| Formula | Space group | Case | Functional | Remark | Result | lab value |
|---|---|---|---|---|---|---|
| α-Bi₂O₂(SeO₃) | - | - | HSE06+D3 | - | computed electronic band gap 4.13 eV | - |
| Sn₂Ta₂O₇ | No. 227 | - | HSEsol | - | a-axis lattice constant 10.549 Å | a = 10.47 Å (diffraction) |
| tetragonal triuranium silicide | - | - | r²SCAN | - | U spin moment 0.60 μB | - |
| chalcopyrite CuInSe2 | I-42d | - | BEEF-vdW | - | formation energy from the elements -0.43 eV atom⁻¹ | formation enthalpy -200 kJ/mol |
| ZnIn2Te4 | I-4 | - | r²SCAN, corrected for spin-orbit coupling | - | formation energy from the elements -0.50 eV atom⁻¹ | - |
| KEuSiS₄ | No. 4 | - | HSEsol | - | computed direct gap Eg^dir 1.11 eV | band gap 1.72 eV |
| Tl3PS4 | Pnma | on the r2SCAN+rVV10 structure | G₀W₀@PBE | - | computed electronic band gap 2.92 eV | band gap 2.0 eV (from S K emission and absorption edges, error 0.2 eV, X-ray emission and absorption) |
| barringerite (diiron phosphide) | - | - | BLYP | - | a-axis lattice constant 5.891 Å; unit-cell edge length c 3.500 Å | a = 5.87, c = 3.45 Å (C22 type) |
| Ho-211 (BaHo₂CuO₅) | - | - | PBE+D3 | 4f moments left out | Cu spin moment 0.54 μB | - |
| Ni2TaAl | Fm-3m | - | LAK | - | atomic volume 13.5 Å³/atom | - |
| Sc3CrO6 | R-3 | - | HSE06 | the highest of several in any direction | longitudinal optical phonon frequency at the Γ point 750 cm⁻¹ | - |
| perovskite samarium chromite | - | - | revPBE+D3 | in its own antiferromagnetic order; 4f moments left out | net magnetic moment μ 0.00 μB per atom | - |
| rutile chromium dioxide | No. 136 | - | GGA-PBEsol | - | formation energy from the elements -1.97 eV atom⁻¹ | formation enthalpy -585 kJ/mol, or -2.02 eV/atom |
| gallium arsenide | - | r²SCAN-relaxed geometry | r²SCAN0 | - | computed direct gap Eg^dir 2.20 eV | band gap 1.4 eV (zincblende) |
| 3C-silicon carbide | No. 216 | - | PBE+D3 | - | ε∞ 6.94 | electronic permittivity 6.52 |
| chalcopyrite copper gallium telluride | - | - | r²SCAN | - | atomic volume 27.5 Å³/atom | - |